MS-B86bl gives fergusonite LaNbO4 (C2/c) (-0.8% uniaxial strain along [001]) a calculated lowest direct bandgap of 4.169 eV. Experiment gives LaNbO4 (C2/c) an optical gap of 4.35 eV (from a fit that allows for excitons, at an unstated temperature, by diffuse reflectance, on a powder). PET-OMAD-S (machine-learned potential) gives C15 Laves phase TaV2 a V/N of 15 Å^3/atom. In the lab, it shows a volume of 15.29 Å³/atom (diffraction). HSE06+BSE predicts that HfZrO4 (I-4m2) (+0.75% biaxial strain in the (001) plane) has a ground-state direct-exciton binding energy of 0.579 eV, a first bright exciton energy E_X of 5.280 eV and a refractive index at 589 nm including excitonic effects of 2.116. r2SCANh gives GaAl2NP2 (P3m1) a calculated E_g of 1.0 eV. HSE06 gives monoclinic Sr2CAs2ClBr (Cm) (-1% [010] uniaxial strain) a lattice parameter a of 8.977 Å, a cell length b of 5.400 Å, a c-axis length of 8.970 Å, a density of 3.602 g/cc, a mean nearest-neighbour (NN) spacing of 2.443 Å and a smallest first-neighbour distance of carbon of 1.748 Å. LDA gives tetragonal RbNiSe2 (I-4m2) a V/N of 23 Å^3/atom. r²SCAN predicts that cubic Mg3PCl3 (Pm-3m) has a minimum optical phonon frequency ω_min at the Γ point (imaginary modes negative) of 100.5 1/cm, a direction-averaged lattice contribution to the thermal conductivity at 300 K of 3.770 W/mK and a mean phonon thermal conductivity κ_ph at 300 K, excluding phonon-isotope scattering of 3.826 W/mK. HISS+SOC gives tetragonal Cd4SnSb (P4/mmm) (lattice parameters set to Mg4SnSb values) a calculated E_g of 0.0 eV. vdW-DF3-opt1 gives tetragonal KRbMg2Sb2 (P4mm) a V/N of 32 Å^3/atom. PBEsol gives orthorhombic Ba2SiS4 (Ama2) a harmonic mean of the directional hole effective masses of 1.253 m_e, a Hill-averaged shear modulus G_H of 15.17 GPa, an aggregate Young's modulus Y (VRH) of 39.69 GPa, a ν_VRH of 0.308 and a longitudinal wave velocity of the polycrystalline aggregate of 3.830 km/s. PET-OMat-S (machine-learned potential) predicts that Cu3Au-type Pt3Sn (biaxially strained by -1% in the (001) plane) has a minimum optical phonon frequency ω_min at the Γ point (imaginary modes negative) of 79.08 1/cm. HSE06 predicts that V4MoAl (P4/mmm) has a B_0 of 194 GPa. OFR2 predicts that hexagonal Sb2Te (biaxially strained by -0.75% in the (10-10) plane) has a D(E) averaged from about 0.2 eV below to about 0.2 eV above E_F of 0.071 states/eV per atom. HISS gives trigonal Al6P2AsSb3 (P3m1) (biaxially strained by +1.5% in the (11-20) plane) a calculated E_g of 1.2 eV. PBEsol predicts that rhombohedral SrBaF4 (R-3m) has a ΔH_f of -3.9 eV per atom. SG4 predicts that trigonal Sr3TiAl2O9 (P-3m1) has a V/N of 11 Å^3/atom. SCAN+rVV10 gives Nb6IrPt (Pm-3) a D(E) averaged from about 0.4 eV below to about 0.4 eV above E_F of 0.811 states/eV per atom and an energy relative to the composition-weighted average of Nb3Pt and Nb3Ir in their Pm-3n forms of -2.762 meV per atom. PBEsol gives tetragonal Rb3O4F (I4/mmm) a ΔH_f of -1.3 eV per atom. HSE06 gives tetragonal HfTiZn (P4/nmm) (remark: doubtful: it relaxed to a cell whose proportions differ from the given one's by over 8%) a C33 of 144.6 GPa, a C44 of 58.91 GPa and a ν_VRH of 0.302. PBEsol predicts that Zr4TiMoN6 (P3m1) has a C33 of 435.2 GPa, a C44 of 204.2 GPa, a ν_VRH of 0.285, a longitudinal wave velocity of the polycrystalline aggregate of 7.987 km/s, a transverse sound velocity v_t of the polycrystalline aggregate of 4.378 km/s and a θ_D from the mean sound velocity of 652.8 K. r2SCAN+rVV10 gives Al3N2P (Imm2) (+1.6% biaxial strain in the (001) plane, other dimensions held) a calculated E_g of 0.2 eV. PBEsol predicts that triclinic ZnHg3W2O8 (P1) has a static dielectric constant of 17. rev-vdW-DF2 predicts that hexagonal LaIrZn (P-6m2) (remark: without LO-TO splitting) has a highest Γ-point phonon frequency of 201 1/cm. rigid-ion Morse (force field) predicts that CaZn7O8 (P3m1) (remark: without LO-TO splitting) has a highest Γ-point phonon frequency of 686 1/cm. PBEsol predicts that tetragonal Fe3GaAl2 (P4/mmm) (-3.6% biaxial (001) strain at constant perpendicular cell length) has a magnetic moment of 0.3 μ_B/atom. PET-MAD-S 1.6 (machine-learned potential) predicts that Rb2KWS4 (I-42m) has a V/N of 32 Å^3/atom. r²SCAN gives hexagonal HfZrCSe (P63mc) (lattice parameters set to HfZrCS values) a mean nearest-neighbour (NN) spacing of 2.382 Å and an average Se-site bond length (6 nearest neighbors) of 2.705 Å. PBEsol predicts that tetragonal GaNbO4 (I-4) (+1% [110] uniaxial strain) has a minimum optical phonon frequency ω_min at the Γ point (imaginary modes negative) of 28.44 1/cm, a one-third of the trace of the high-frequency dielectric tensor of 2.461 and a n_∞ (orientational average) of 1.569. TASK gives ScAl4Sb3P2 (P1) a harmonic mean of the directional hole effective masses of 0.724 m_e. r²SCAN gives BaAu2Si (Pmmn) a ΔH_f of -0.5 eV per atom. HISS gives CrB-type VB (-0.8% [010] uniaxial strain) a V/N of 9 Å^3/atom. When unstrained VB (Cmcm) is measured, the volume is 9.43 Å³/atom (diffraction). HSE06 predicts that tetragonal In2Ga2AlAs5 (I-4m2) (biaxially strained by +0.8% in the (001) plane) has a lattice parameter a of 4.163 Å, a c-axis length of 29.13 Å, a density of 5.069 g/cc, a mean nearest-neighbour (NN) spacing of 2.514 Å, a smallest first-neighbour distance of gallium of 2.490 Å and a distance from gallium to the furthest atom in its first coordination sphere of 2.496 Å.